DFT results

Compound  Symmetry  System  Method  Remark  Result  experiment
CdCl2-type cobalt dichloride  R3̄m  -0.75% biaxial strain in the (0001) plane  DFT (LDA)  -  largest spin moment on one atom 2.400 μB  unstrained CoCl2 (R-3m): ordered moment 3 μB (for Co, by neutron diffraction)
ReMo₂S₅Se  -  2D sheet, -0.8% biaxial strain in its plane  DFT-PBE  doubtful  work function 3.83 eV  -
trigonal GeSi₃  P3m1  +2% biaxial strain in the (10-10) plane, other dimensions held  DFT-HSE06  -  computed band gap 0.88 eV  -
wurtzite GaP  P63mc  -1.5% biaxial strain in the (0001) plane  PET-OMat-S (machine-learned potential)  -  energy relative to the unstrained cell 5.436 meV/atom; mean in-plane stress, positive in tension -2.833 GPa  -
trigonal Ta₂SrBa₃O₉  P3̄m1  -  HSE06@PBE  -  computed smallest direct gap 5.324 eV  -
tetragonal HgZnS₂  P4̄m2  +1.5% uniaxial strain along [100]  SevenNet-0 (machine-learned potential)  without LO-TO splitting  highest zone-center phonon 272 cm⁻¹  -
tetragonal AgTi₂  I4/mmm  -  EAM (force field)  without LO-TO splitting  highest zone-center phonon 242 cm⁻¹  -
hexagonal barium zirconium sulfide  P6₃/mmc  -  DFT-PBE  -  volume 25.9 Å³ per atom  -